First-principles data

| crystal | symmetry | case | functional | remark | calculated smallest direct gap [eV] | experiment |
|---|---|---|---|---|---|---|
| SnK2GeCl6 | #6 | +0.75% biaxial strain parallel to (100) | DFT-PBEsol | - | 2.813 | - |
| In6Se5S | - | sheet, -1% equibiaxial in-plane strain | PBE0@PBE | - | 3.196 | - |
| AsP4TaO10 | #7 | - | DFT-PBE | - | 1.985 | - |
| ZnGa2Se2Te2 | C2 | - | DFT-PBE | - | 1.036 | - |
| H-LaBO3 | P21/m | - | hybrid DFT (HSE06) | - | 6.524 | - |
| rhombohedral MoS2 | - | +3.6% uniaxial deformation along [11-20] | HSE06@PBE | - | 2.074 | - |
| AlBN2 | #160 | uniaxial ε_[0001] = +1%, ε⊥ = 0 | DFT (LDA) | - | 3.929 | - |
| Zn2MgO3 | #44 | strained +5.4% in shear between [001] and [100] | HSE06@PBE | - | 3.061 | Zn2MgO3 (alloy, P63mc): band gap = 3.99 eV (film, optical transmission) |
| CdAl2Se4 | Fd-3m | - | HSE06@PBE | - | 2.165 | CdAl2Se4 (I-4): band gap = 3.08 eV (13 K, optical energy gap) |
| AlP | #216 | using the AlAs cell parameters | HSE06@PBE | - | 3.113 | unstrained AlP (F-43m): smallest direct gap = 3.6 eV (298 K, at zone centre) |
| PdRb2Br4 | #123 | using the K2PdBr4 cell parameters | HSE06@PBE | - | 2.597 | - |
| MgSnS2 | #99 | at a pressure of 1 GPa | MS2 | - | 1.244 | - |
| GeSiO4 | #5 | - | rSCAN | - | 5.002 | - |
| Al2ScBN4 | #6 | - | hybrid DFT (HSE06) | - | 4.453 | - |
| GeBi2Se2Te2 | #44 | - | DFT-PBE | doubtful: the gap is so narrow that the bands may be crossed or inverted | 0.190 | - |
| Al2SeS | #164 | - | HSE06@PBE | - | 3.134 | - |